First-principles data

A two-dimensional crystal of HfSnS<sub>4</sub> (on the lattice of TiSnS4) was studied in HSE06, where its ionization potential equals 7.00 eV.

Ge3SiO8 in Cmmm (+3% biaxial strain in the (001) plane) was studied in PBEsol (remark: without LO-TO splitting), where its maximum zone-center phonon frequency (no LO-TO splitting) equals 794 cm-1.

AlN (aluminium nitride) in P6<sub>3</sub>mc (on the lattice of NbN) was studied in r2SCAN, where its calculated min. direct gap equals 2.615 eV. In experiments on AlN (F-43m), the smallest direct gap is 5.93 eV (film, spectroscopic ellipsometry).

Within PBE, Sn (elemental tin) in Imma (-4.5% biaxial strain in the (001) plane) is found to have a volume of 27.6 Å³ per atom. Measurements on unstrained Sn (I41/amd) find a volume of 27.05 Å³/atom (diffraction).

In<sub>2</sub>AuSb<sub>3</sub> in Imm2 was studied in PET-OMat-S (machine-learned potential) (remark: without LO-TO splitting), where its maximum zone-center phonon frequency (no LO-TO splitting) equals 153 cm-1.

Within PBEsol, TaO<sub>2</sub>F (tantalum dioxide fluoride) in P4/mmm (-1.5% uniaxial strain along [110]) is found to have an average transverse strain of 0.526 %.

Within GFN1-xTB (tight binding), AlInGa4P4As2 in Cm, no. 8 (under biaxial strain of -2% in the (100) plane) is found to have a volume of 22.3 Å³ per atom.

YSc<sub>4</sub>InN<sub>6</sub> in Cm (-4.5% uniaxial strain along [010], other dimensions held) was studied in r2SCAN, where its electron band mass equals 0.31 m_e.

PdPt in P4/mmm (on the lattice of PdNi) was studied in PBEsol, where its mean nearest-neighbor separation equals 2.590 Å and its Pt-site bond length averaged over the 12 nearest neighbours equals 2.613 Å.

BaTaIr<sub>6</sub>Si<sub>4</sub> in P6/mmm was studied in LDA, where its calculated bandgap equals 0.00 eV.

SnGe<sub>3</sub>Si<sub>12</sub> in R3m (+1.5% biaxial strain in the (0001) plane, other dimensions held) was studied in r2SCAN, where its mean nearest-neighbor separation equals 2.395 Å, its distance from germanium to the closest atom in its first coordination shell equals 2.417 Å and its maximum distance from Ge to its first-shell neighbors equals 2.431 Å.

CoPt in Pm-3m was studied in WC, where its density of states N(E) averaged over approximately E<sub>F</sub> ± 0.2 eV equals 1.653 states/eV per atom, its avg. Fermi velocity v<sub>F</sub> equals 2.431 10⁵ m/s, its spin polarization around the Fermi energy equals -87.32 % and its maximum atom-resolved spin moment equals 1.996 μB. As measured, CoPt (P4/mmm) has an ordered moment of 1.7 μB (for Co, on a powder).